We ran r²SCAN+D4 on LiOCN (R3m, No. 160) and found that its formation enthalpy is -1.09 eV per atom.
We ran DFT-r2SCAN on PtV₇ (I4/mmm, No. 139) and found that its D_calc is 8.59 g/cc, its cohesive energy is 5.07 eV per atom and its density of states at the Fermi level is 0.65 per eV per atom.
When ReLaSiH (P4/nmm, No. 129) is calculated with a learned potential, on a structure that the potential relaxed and DFT didn't, the volume after relaxation with a machine-learning interatomic potential instead of DFT is 16.85 A^3/atom, the formation energy from a machine-learning potential on its own relaxed structure without DFT relaxation is -0.516 eV per atom and the ML-potential decomposition energy (negative if stable, structure relaxed by the potential and not by DFT) is 89 meV/atom.
When TiCu₃AgSe₄ (P-43m, No. 215) is calculated with r²SCAN+rVV10, the volume is 21.0 A^3/atom.
When MgAl2S4 (I-42m) is calculated with PBEsol, at 300 K with vibrations, the atomic volume at 300 K with phonon contributions (PBEsol) is 21.66 A^3/atom. Experiment gives MgAl2S4 (Pnma) a volume of 19.10 Å³/atom (diffraction).
When MgIn2 (I4/mmm) is calculated with DFT-r2SCAN, the flat-surface solar absorptance is 12 %, the plasmonic quality factor −ε1/ε2 at 633 nm is 2.47, the R(633 nm) is 90 %, the visible light transmittance of a film 10 nm thick is 14 %, the reflectance contrast between polarisations at 633 nm is 5 points and the plasma frequency anisotropy ωp,mid/ωp,max along the principal axes is 1.
When NbCs₂O₃F (Cmc2₁, No. 36) is calculated with r²SCAN+rVV10, the volume is 18.2 A^3/atom.
We ran r²SCAN+rVV10 on K2HgTe2 (Ibam) and found that its D_calc is 4.72 g/cc, its energy relative to competing phases is -25 meV/atom and its cohesive energy is 2.40 eV per atom.
When chalcopyrite AlCuSe₂ is calculated with QSGW, the QSGW direct band gap is 2.92 eV. Experimentally, AlCuSe2 (I-42d) has a band gap of 2.7 eV (chalcopyrite, direct).
When Be₂Ni₃Si₃ (R3m, No. 160) is calculated with DFT-r2SCAN, the resistivity ρ at 300 K is 9.6 micro-ohm cm.
We ran anisotropic Eliashberg theory in r²SCAN on Pb₃Li (Pm-3m, No. 221) and found that its anisotropic Migdal–Eliashberg critical temperature Tc calculated with r²SCAN is 6.6 K.
When α-Pb3V2O8 (C2) is calculated with DFT-r2SCAN, the εs is 31.5. Measurements on Pb3V2O8 (P21/c) find a static permittivity of 30 (ceramic, 298 K, approximate value).
When Ru₂SrGe₂ (I4/mmm, No. 139) is calculated with DFT-r2SCAN, the ⟨ε2^inter⟩ (λ = 800–2500 nm) is 26.9, the volume-normalized absorption cross-section of a small spherical particle in water, averaged over λ = 700–1350 nm is 8.0 μm² per μm³ and the volume-normalized absorption cross-section of a small spherical particle in water, averaged over λ = 400–700 nm is 15.6 μm² per μm³.
We ran HSE06, of the electrons alone, at long wavelengths on Ta₂Pb₂O₇ (Cmc2₁, No. 36) and found that its birefringence magnitude is 0.027 and its refractive index n is 2.226.
When AuCrGeS4 (P2/m) is calculated with DFT-r2SCAN, the magnetic moment is 0.00 μ_B/atom.
We ran r²SCAN+rVV10 on K₂Te₂Se (Immm, No. 71) and found that its volume is 33.5 A^3/atom.
When Pd₂CaKH₄ (P4/mmm, No. 123) is calculated with phonons alone in r²SCAN, at 300 K, the electron λ_mfp (300 K, r2SCAN) is 30.0 nm.
When SnLi₂I₆ (P-31m, No. 162) is calculated with r²SCAN+rVV10, the volume is 34.6 A^3/atom.
We ran DFT-r2SCAN on NbMoB3 (Cmcm) and found that its volume is 9.7 A^3/atom.
When AuRbC₄ (Pmma, No. 51) is calculated with r²SCAN+rVV10, from the optical spectrum, the free-carrier plasma energy is 2.68 eV.
We ran DFT-r2SCAN on SrLiN (P4₂/mmc, No. 131) and found that its high-frequency dielectric constant is 5.87, its lowest optic-mode frequency ω_opt,min is 116 cm⁻¹, its maximum phonon frequency ω_max at Γ (with NAC) is 632 cm⁻¹ and its frequency of Li vibrating in phase with its periodic images is 409 cm⁻¹.
When NbOBr₂ (C2, No. 5) is calculated with r²SCAN+rVV10, the D_calc is 4.89 g/cc and the cohesive energy is 4.92 eV per atom.
When IrPtP (F-43m) is calculated with DFT-r2SCAN, the flat-surface solar absorptance is 43 %, the plasmonic quality factor −ε1/ε2 at 450 nm is 0.30, the R(450 nm) is 54 % and the reflectance contrast between polarisations at 450 nm is 0 points.
When NaI3O8 (P-421m) is calculated with DFT-r2SCAN, the volume is 17.1 A^3/atom.
We ran DFT-r2SCAN on V₄TaC₅ (I4/m, No. 87) and found that its volume is 9.4 A^3/atom.
We ran DFT-PBEsol on GaCoLa₂O₆ (R-3, No. 148) and found that its volume is 11.2 A^3/atom.
We ran DFT-r2SCAN on K2MgBeF6 (Fm-3m) and found that its calculated Eg (direct) is 8.79 eV.
We ran DFT-HSE06 on CaP (P-62m) and found that its calculated Eg (direct) is 1.74 eV.
When chernovite (YAsO₄) is calculated with DFT-r2SCAN, the formation enthalpy is -2.61 eV per atom.
When NaAgBr2 (P4/mmm) is calculated with DFT-r2SCAN, the magnetic moment is 0.00 μ_B/atom.
We ran r²SCAN+rVV10 on Cs₂Ge₂Se₅ (P-43m, No. 215) and found that its formation enthalpy is -0.80 eV per atom.
We ran DFT-r2SCAN on KAlTe2 (I-42d) and found that its D_calc is 3.67 g/cc, its energy relative to competing phases is 38 meV/atom and its cohesive energy is 3.18 eV per atom.